First-principles data

## FrCaI3 (space group P63/mmc)
hybrid DFT (HSE06) results
calculated Eg (direct): 4.35 eV
calculated E_gap with SO coupling: 4.05 eV
calculated minimum direct band gap with spin-orbit coupling: 4.05 eV

## CoCu2GeSe4 (space group I-4, #82)
hybrid DFT (HSE06) results
calculated Eg (direct): 1.46 eV

## RuSr2O5 (space group Pnma, #62)
hybrid DFT (HSE06) results
calculated Eg (direct): 1.54 eV

## ZrMo2O8 (space group P-31c)
r2SCAN+rVV10 results
calculated Eg (direct): 3.58 eV

## MnZnCaF6 (space group P-31c, #163)
hybrid DFT (HSE06) results
calculated Eg (direct): 5.18 eV

## Al2Cs3As3 (space group P21/m, #11)
hybrid DFT (HSE06) results
calculated Eg (direct): 1.84 eV
calculated E_gap with SO coupling: 1.83 eV

## ferric tellurite (space group Pnma, #62)
hybrid DFT (HSE06) results
calculated Eg (direct): 3.32 eV
calculated E_gap with SO coupling: 3.15 eV

## Ag2SrF8 (space group I422, #97)
GW (G₀W₀@r2SCAN) results
calculated Eg (direct): 5.62 eV
quasiparticle residue at the top of the valence band: 0.75
quasiparticle renormalization factor Z at the CBM: 0.77
calculated E_gap with SO coupling: 5.46 eV
calculated minimum direct band gap with spin-orbit coupling: 5.60 eV

## Na3V3O8 (space group C2/m)
r2SCAN+U results
calculated Eg (direct): 1.58 eV

## PbGeTe2 (space group R-3m, #166)
hybrid DFT (HSE06) results
calculated Eg (direct): 0.95 eV
calculated E_gap with SO coupling: 0.27 eV
calculated minimum direct band gap with spin-orbit coupling: 0.32 eV

## NbLiBr6 (space group R-3, #148)
hybrid DFT (HSE06) results
calculated Eg (direct): 2.17 eV
calculated E_gap with SO coupling: 1.91 eV
calculated minimum direct band gap with spin-orbit coupling: 2.00 eV

## lanthanum aluminum oxide (space group P-1, #2)
hybrid DFT (HSE06) results
calculated Eg (direct): 6.04 eV
calculated E_gap with SO coupling: 6.00 eV
experimental value: LaAlO3 (R-3c): band gap = 5.6 eV (single crystal, optical measurement); LaAlO3 (perovskite, R-3c): band gap = 5.6 eV

## CsRuP2O8 (space group R-3, #148)
hybrid DFT (HSE06) results
calculated Eg (direct): 2.13 eV

## La4N2Te3 (space group Pnma)
hybrid DFT (HSE06) results
calculated Eg (direct): 1.66 eV
calculated E_gap with SO coupling: 1.40 eV
calculated minimum direct band gap with spin-orbit coupling: 1.62 eV

## C4H6CuN3 (space group I-42d)
hybrid DFT (HSE06) results
calculated Eg (direct): 3.89 eV
calculated E_gap with SO coupling: 3.67 eV

## Cr2YSr3O8 (space group P1, #1)
hybrid DFT (HSE06) results
calculated Eg (direct): 2.09 eV

## CaCsHCl2 (space group P4/mmm, #123)
r2SCAN+rVV10 results
calculated Eg (direct): 4.06 eV

## SrGe2Br6 (space group P21/c)
r2SCAN+rVV10 results
calculated Eg (direct): 3.28 eV

## EuRbCs2Cl6 (space group R-3m, #166)
hybrid DFT (HSE06) results
calculated Eg (direct): 2.74 eV

## AlNiGd3S7 (space group P63, #173)
DFT (r2SCAN) results
calculated Eg (direct): 1.66 eV

## ZnMg2K3F9 (space group P-3m1, #164)
hybrid DFT (HSE06) results
calculated Eg (direct): 8.58 eV
calculated E_gap with SO coupling: 8.51 eV

## KTi2Se4 (space group P2/m)
hybrid DFT (HSE06) results
calculated Eg (direct): 0.51 eV

## CoPr4Br5 (space group C2/m, #12)
hybrid DFT (HSE06) results
remark: 4f levels left out
calculated Eg (direct): 0.32 eV

## At3Cl2 (space group P1, #1)
r2SCAN+rVV10 results
calculated Eg (direct): 1.11 eV
calculated E_gap with SO coupling: 0.64 eV
calculated minimum direct band gap with spin-orbit coupling: 0.81 eV